Simulation summary

Task: estimate the r2SCAN result for an indium-for-aluminum substitution (InAl) (next to 4 As) in orthorhombic GaAl3PAs3 (Amm2) (1 of 18 replaced).
Answer: computed maximum gap around the Fermi energy 1.536 eV and computed highest occupied to lowest unoccupied eigenvalue gap 1.536 eV

Task: estimate the r2SCAN result for K substituting for Sr in SrCa3O4 (Pm-3m) (1 in 4).
Answer: computed maximum gap around the Fermi energy 3.874 eV and computed highest occupied to lowest unoccupied eigenvalue gap 0.000 eV

Q: What does B1WC give for a germanium-for-oxygen substitution (GeO) (site 1 of 2) in orthorhombic LaGaO3 (Pnma) (1 of 24 replaced)?
A: The computed maximum gap around the Fermi energy is 2.895 eV and the computed highest occupied to lowest unoccupied eigenvalue gap is 2.895 eV.
Experiment gives undoped LaGaO3 (Pnma) a band gap of 4.4 eV.

Task: estimate the r²SCAN+D4 result for a phosphorus-for-oxygen substitution (PO) (site 3 of 3) in monoclinic Na2TeO3 (P2_1/c) (1 of 24 replaced).
Answer: computed maximum gap around the Fermi energy 2.057 eV and computed highest occupied to lowest unoccupied eigenvalue gap 0.931 eV